PBEsol+DMFT predicts that Ti₂Co₃Ni₂Al₃ (P4mm, No. 99) (uniaxial strain ∥ [100]: +4.5%, transverse dimensions constant) has a largest lasting magnetic moment of any d shell in the paramagnetic regime of 0.399 μB, a largest instantaneous d-electron local moment of 1.629 μB and a mass enhancement m*/m of 1.445.
HSE06 hybrid DFT gives CaZnAs (C2/m, No. 12) a theoretical minimum vertical band gap of 1.220 eV, a Voigt–Reuss–Hill shear modulus of 27.97 GPa, an aggregate Young's modulus Y (VRH) of 71.38 GPa, a Poisson's ratio from the Hill-averaged bulk and shear moduli of 0.276, an isotropic aggregate V_P of 4.570 km/s and a polycrystalline shear wave velocity of 2.542 km/s.
r²SCAN+rVV10 predicts that HfSnS2Se2 (C2/m) has a formation energy from the elements of -1.0 eV per atom.
N12 gives ZrCuGe (P4/nmm, No. 129) a formation energy from the elements of -0.7 eV per atom.
r2SCAN meta-GGA predicts that WMoIrCu (Pmm2) (+2% uniaxial strain along [010]) has a maximum distance from Mo to its first-shell neighbors of 2.818 Å and an average lateral strain of -0.512 %.
r2SCAN meta-GGA gives Zr2HgAl (I4/mmm) an average DOS within approximately ±0.2 eV of the Fermi level of 0.712 states/eV per atom, a ⟨v_F⟩ of 4.386 10⁵ m/s and a relative total energy (P4/mmm phase taken as zero) of 38.11 meV atom⁻¹.
SevenNet-l3i5 (machine-learned potential) gives Ni₂PtAl₅ (Imm2, No. 44) a formation energy from the elements of -0.5 eV per atom.
GLLB-SC gives Mg2ZnBN3 (P63/mmc) (-2.25% biaxial strain in the (0001) plane) a m_h* (harmonic average over directions) of 0.492 m₀.
HSE06 hybrid DFT gives Al₂TaC₂ (C2/c, No. 15) a formation energy from the elements of 0.0 eV per atom.
r²SCAN+D3(BJ) gives TaPt4S7Se3 (P3m1) (+2.25% shear strain between [1-100] and [0001]) an average DOS within approximately ±0.4 eV of the Fermi level of 0.192 states/eV per atom, an E(ε) − E(0) of 0.572 meV atom⁻¹ and a stress in shear of 0.407 GPa.
HSE06+D3(BJ) gives C₇H₁₀O₅ (P2₁, No. 4) (at 3 gigapascals) a theoretical minimum vertical band gap of 6.269 eV.
GLLB-SC predicts that C2ClNO (P-1) (at 1.5 GPa) (remark: doubtful) has a m_h* (harmonic average over directions) of 5.269 m₀.
HSE06 hybrid DFT gives CuS (F4̄3m, No. 216) (remark: doubtful: it includes the strain energy of another functional's geometry) a relative total energy (C2/m phase taken as zero) of 28.79 meV atom⁻¹.
HSE03 predicts that Mn5Pb2Al (I4/mmm) (remark: doubtful: it relaxed to a cell whose proportions differ from the given one's by over 8%) has a V/N of 20 Å³ per atom.
r2SCAN meta-GGA gives CsPbI₃ (P4/mbm, No. 127) a Voigt–Reuss–Hill shear modulus of 6.89 GPa, an aggregate Young's modulus Y (VRH) of 18.14 GPa, a relative total energy (Pnma phase taken as zero) of 24.90 meV atom⁻¹, a Poisson's ratio from the Hill-averaged bulk and shear moduli of 0.316 and an isotropic aggregate V_P of 2.302 km/s.
HSE06 hybrid DFT gives Hf2Sn (P63/mmc) a softest optical mode frequency at q = 0 (negative if unstable) of 65.08 1/cm.
WC gives Mg₂Ta₂O₇ (C2/m, No. 12) a theoretical minimum vertical band gap of 3.998 eV.
r²SCAN+rVV10 gives La₂Y₄Au₄ZnAgIn₆ (Imm2, No. 44) (remark: doubtful: it includes the strain energy of another functional's geometry) a formation energy from the elements of -0.8 eV per atom.
DFT (PBEsol) predicts that MnFe₃Co₃Pt (Pmm2, No. 25) has an average DOS within approximately ±0.2 eV of the Fermi level of 0.896 states/eV per atom, a spin polarization ratio near the Fermi energy of -11.63 % and a largest local spin magnetic moment μ_spin of 2.765 μB.
PBEsol+SOC gives L12 AlCo₃ an average DOS within approximately ±0.2 eV of the Fermi level of 1.591 states/eV per atom, a largest local spin magnetic moment μ_spin of 1.286 μB and a magnitude of the largest atomic orbital magnetic moment of 0.096 μB.
optPBE-vdW gives MnBr3 (R-3) (no spin) an E − E_FM (FM-initialized reference) of 1200 meV per Mn atom.
r²SCAN+D3(BJ) gives fcc Ar (Fm-3m) a V/N of 37 Å³ per atom.
Experiment gives unstrained TiAu (Pm-3m) a volume of 17.23 Å³/atom (diffraction). BEEF-vdW predicts that B11 TiAu (P4/nmm) (-2% biaxial strain in the (001) plane) has a V/N of 17 Å³ per atom.
r2SCAN meta-GGA predicts that TaCoCu₂ (Pmmn, No. 59) has a formation energy from the elements of 0.0 eV per atom.
r²SCAN+D3(BJ) gives C₁₀H₆S₂ (P1̄, No. 2) (at 1 gigapascals) a softest optical mode frequency at q = 0 (negative if unstable) of 44.28 1/cm.
r²SCAN+D3(BJ) gives Bi₂SSe₂ (R3m, No. 160) a C33 of 36.75 GPa, a C44 of 18.72 GPa and a Poisson's ratio from the Hill-averaged bulk and shear moduli of 0.248.
r2SCAN meta-GGA gives AlHf₂NbO₈ (I4̄m2, No. 119) ((001) in-plane biaxial strain of -2.4%) a V/N of 12 Å³ per atom.
HISS+SOC predicts that C₄H₄GaI₃N₂ (P1̄, No. 2) has a theoretical minimum vertical band gap of 3.566 eV.
r2SCAN meta-GGA predicts that HfMo₂CrN₄ (P3m1, No. 156) has an average DOS within approximately ±0.2 eV of the Fermi level of 0.337 states/eV per atom, a spin polarization ratio near the Fermi energy of 6.91 % and a largest local spin magnetic moment μ_spin of 2.638 μB.
PBEsol+DMFT gives Fe₅Co₂Pd (I4̄m2, No. 119) ((001) in-plane biaxial strain of +1.5%) a largest lasting magnetic moment of any d shell in the paramagnetic regime of 2.336 μB and a largest instantaneous d-electron local moment of 2.638 μB.
PBEsol+D3(BJ) gives PbHg₂Te₃ (P3̄m1, No. 164) (at 3 gigapascals) a V/N of 27 Å³ per atom.
HSE06 hybrid DFT gives Ba₃BiO (Pm3̄m, No. 221) a theoretical electronic band gap of 0.0 eV.